{"compound": "TiV₂NbO₈", "space_group": "Cmm2", "system": "-3% [001] uniaxial strain", "method": "GGA-PBEsol", "a [Å]": 6.557, "b [Å]": 6.621, "c-axis length [Å]": 5.673, "density [g/cm^3]": 4.998, "nearest-neighbor distance averaged over all atoms [Å]": 1.917, "min. Ti–1NN distance [Å]": 1.933}
{"compound": "Cd3Ga2SnO8", "space_group": "Cm", "system": "-1% biaxial strain in the (100) plane", "method": "GGA-PBE", "mean atomic volume [Å³/atom]": 13}
{"compound": "GaIn₂As₃", "space_group": "P3m1", "method": "r²SCAN", "mean atomic volume [Å³/atom]": 27}
{"compound": "Sn₂SeTe", "space_group": "R-3m", "method": "GGA-PBEsol", "mean atomic volume [Å³/atom]": 29}
{"compound": "WCr₃N₄", "space_group": "P-6m2", "system": "under biaxial strain of -2.4% in the (11-20) plane", "method": "GGA-PBEsol", "remark": "doubtful", "average DOS within approximately ±0.2 eV of the Fermi level [states/eV per atom]": 0.649}
{"compound": "SrCaTiSnO6", "space_group": "I-4", "system": "-1% biaxial strain in the (100) plane", "method": "LDA", "remark": "doubtful", "CBM effective mass [m_e]": 0.66}
{"compound": "Mo₃Re₇", "space_group": "P3m1", "system": "at p = 5 GPa", "method": "GGA-PBEsol", "ΔV/V0 [%]": -1.403}
{"compound": "HgZnBiBr", "space_group": "P3m1", "system": "at the lattice parameters of HgZnBiI", "method": "GGA-PBE", "calculated electronic band gap [eV]": 0.0}
{"compound": "InGaSe2", "space_group": "P63mc", "method": "HSE06@PBE", "calculated electronic band gap [eV]": 1.1}
{"compound": "Ta₂Nb₃N₅", "space_group": "C2/m", "system": "at p = 2 GPa", "method": "GGA-PBEsol", "mean atomic volume [Å³/atom]": 10}
{"compound": "NiPd", "space_group": "R-3m", "method": "GGA-PBE", "magnetic moment per atom [μB per atom]": 0.5}
{"compound": "AgBiO₂", "space_group": "R-3m", "system": "under biaxial strain of +1.5% in the (0001) plane", "method": "PBE+D3(BJ)", "hole eff. mass (directional harmonic avg.) [m_e]": 1.511, "ΔE vs. the undeformed cell [meV/atom]": 2.686, "mean in-plane normal stress in the tension-positive convention [GPa]": 1.534}
{"compound": "ZrSnO₄", "space_group": "Cmmm", "system": "at the lattice parameters of GeSnO₄", "method": "SevenNet-l3i5 (machine-learned potential)", "remark": "without LO-TO splitting", "highest optical phonon frequency at Γ [1/cm]": 935}
{"compound": "hcp osmium", "system": "-1% [11-20] uniaxial strain", "method": "GGA-PBEsol", "mean atomic volume [Å³/atom]": 14, "lab value": "unstrained Os (P63/mmc): volume = 13.99 Å³/atom (diffraction)"}
{"compound": "CdSnO₃ (cadmium metastannate)", "space_group": "C2/m", "method": "GGA-PBEsol", "a [Å]": 13.94, "b [Å]": 3.290, "c-axis length [Å]": 6.316, "density [g/cm^3]": 6.638, "nearest-neighbor distance averaged over all atoms [Å]": 2.050, "angle between the a and c axes of the conventional cell [°]": 105.3, "lab value": "CdSnO3 (perovskite type, Pnma): density = 7.615 g/cm³ (X-ray cell volume)"}
{"compound": "SnPbGe2", "space_group": "P-4m2", "method": "GGA-PBEsol", "average DOS within approximately ±0.2 eV of the Fermi level [states/eV per atom]": 0.104}
{"compound": "WSeTe", "system": "sheet, in-plane uniaxial ε = +1%, ⊥ shortest lattice translation", "method": "HSE06", "E_vac − E_CBM [eV]": 3.2}
{"compound": "Li₂BiNbO₆", "space_group": "Amm2", "system": "+3% [010] uniaxial strain", "method": "GGA-PBE", "remark": "doubtful", "CBM effective mass [m_e]": 0.65}
{"compound": "ScAlO₃ (scandium aluminate)", "space_group": "R-3c", "system": "at p = 20 GPa", "method": "rigid-ion Morse (force field)", "mean atomic volume [Å³/atom]": 9, "lab value": "ScAlO3 (Pnma) at ambient pressure: volume = 9.30 Å³/atom (diffraction)"}
{"compound": "SnGeBi₄Te₈", "system": "sheet, in-plane uniaxial ε = +2%, ⊥ shortest lattice translation", "method": "SCAN", "remark": "doubtful", "E_vac − E_CBM [eV]": 5.0}
{"compound": "AlNbO₄ (aluminium niobate)", "space_group": "P-4m2", "method": "MACE-MPA-0 (machine-learned potential)", "min. optical phonon freq. at Γ (imag. as negative) [1/cm]": 31.55}
{"compound": "Na2GeO3", "space_group": "Cmc21", "system": "at 15 GPa", "method": "mBJ", "CBM effective mass [m_e]": 0.63}
{"compound": "InGa₂AlO₆", "space_group": "R3", "system": "+2.4% biaxial (0001) strain at constant perpendicular cell length", "method": "GGA-PBEsol", "nearest-neighbor distance averaged over all atoms [Å]": 1.972, "min. O–1NN distance [Å]": 1.952, "maximum first-shell O–neighbour separation r_max [Å]": 2.288}
{"compound": "K₃SbS₄ (potassium thioantimonate)", "space_group": "Cmc2₁", "system": "under biaxial strain of -1% in the (001) plane", "method": "MACE-MPA-0 (machine-learned potential)", "ΔE vs. the undeformed cell [meV/atom]": 0.596, "mean in-plane normal stress in the tension-positive convention [GPa]": -0.311}